Computed values

We ran HSE06 on rhombohedral CdSiO3 (R-3, #148) and found that its calculated band gap is 4.18 eV. Measurements on CdSiO3 (P21/c) find a band gap of 5.1 eV (powder, 10 K, synchrotron UV-VUV luminescence excitation edge). When rhombohedral Li2Ni3As (R-3m, #166) is calculated with r2SCAN, the calculated band gap is 0.00 eV. We ran HSE06 on rhombohedral CaGeS2O8 (R-3m, #166) and found that its calculated smallest direct gap is 5.275 eV. When tetragonal YNbSe4 (I41/a, #88) is calculated with PBEsol, the volume is 25.3 Å³/atom. When tetragonal Ti2Rh4Ni2B (I4/mmm, #139) (+2% uniaxial strain along [110]) is calculated with MACE-MPA-0 (machine-learned potential), the volume is 13.1 Å³/atom. We ran PBEsol on ScCoBC (Pmm2) and found that its density of states within about 0.4 eV of the Fermi level is 0.584 states/eV per atom. When orthorhombic WRu3 (Imm2, #44) (-4.5% uniaxial strain along [001]) is calculated with PBEsol, the volume is 13.6 Å³/atom. We ran MACE-MPA-0 (machine-learned potential) on tetragonal Hf4MoCN4 (I4mm, #107) and found that its bulk modulus is 294 GPa. When trigonal Co3CuAl4 (P3m1, #156) is calculated with r2SCAN+rVV10, the transverse speed of sound in a polycrystal is 3.079 km/s and the elastic Debye temperature is 437.6 K. When tetragonal Co3Pt2Pd5 (P4/mmm, #123) is calculated with WC, the magnetic moment is 0.79 μB/atom. When trigonal IrGe4 (P3121, #152) (-4.5% biaxial strain in the (0001) plane, other dimensions held) is calculated with HISS, the density of states within about 0.4 eV of the Fermi level is 0.175 states/eV per atom, the energy relative to the unstrained cell is 77.28 meV/atom and the mean in-plane stress, positive in tension is -17.75 GPa. We ran BLYP+D3 on rhombohedral KClF6 (R-3m, #166) (-0.8% biaxial strain in the (11-20) plane) and found that its energy relative to the unstrained cell is 0.417 meV/atom and its mean in-plane stress, positive in tension is -0.563 GPa. When rhombohedral Ca2AuO2I (R-3m, #166) is calculated with MGGAC, the hole mass (harmonic mean over directions) is 0.640 m_e. We ran PET-OMat-S (machine-learned potential) on tetragonal CsO2 (+2.4% biaxial strain in the (001) plane) and found that its energy relative to the unstrained cell is 3.927 meV/atom and its mean in-plane stress, positive in tension is 0.921 GPa. When Si9C7 (P3m1) is calculated with optB88-vdW, the density of states within about 0.4 eV of the Fermi level is 0.199 states/eV per atom. When cubic BaPd5 (F-43m, #216) is calculated with PBEsol, the density is 10.21 g/cm³, the mean distance to the nearest neighbour is 2.821 Å, the lattice constant a is 7.580 Å and the mean distance from the Ba site to its 16 nearest neighbours is 3.179 Å. Experiment gives BaPd5 (CaCu5 type, P6/mmm) a density of 9.66 g/cm³ (X-ray density, X-ray powder diffraction). We ran r2SCAN+SOC on orthorhombic LaZnGa (Imm2, #44) and found that its formation energy is -0.61 eV/atom. When orthorhombic AgCuCoSn (Pmmm, #47) (+4.5% shear strain between [010] and [100]) is calculated with HSE06, the density of states within about 0.2 eV of the Fermi level is 0.354 states/eV per atom, the mean Fermi velocity is 5.943 10⁵ m/s, the energy relative to the unstrained cell is 9.010 meV/atom and the shear stress is 4.340 GPa. We ran PBEsol on orthorhombic KNa2Bi (Pmmn, #59) and found that its formation energy is -0.38 eV/atom. When orthorhombic Pt7Ni5 (Pmm2, #25) (-2% biaxial strain in the (010) plane) is calculated with r2SCAN, the density of states within about 0.4 eV of the Fermi level is 0.840 states/eV per atom, the spin polarisation near the Fermi level is -39.59 % and the largest spin moment on one atom is 1.075 μB. When hexagonal Ga6IrTeSe (P-62m, #189) is calculated with LDA (remark: doubtful: it includes the strain energy of another functional's geometry), the energy relative to the P-62c order is 0.415 meV/atom. When tetragonal CoPd4Ni2Ag (P4mm, #99) is calculated with MACE-MPA-0 (machine-learned potential), the elastic constant C44 is 84.24 GPa, the Poisson's ratio (Hill average) is 0.323, the longitudinal speed of sound in a polycrystal is 4.768 km/s, the transverse speed of sound in a polycrystal is 2.440 km/s and the elastic Debye temperature is 336.4 K. We ran r2SCAN on monoclinic Ga2F3 (C2/m, #12) (at 4 GPa) and found that its hole mass (harmonic mean over directions) is 1.381 m_e. We ran r2SCAN on Sc2PdSi2 (C2/m) and found that its formation energy is -0.97 eV/atom.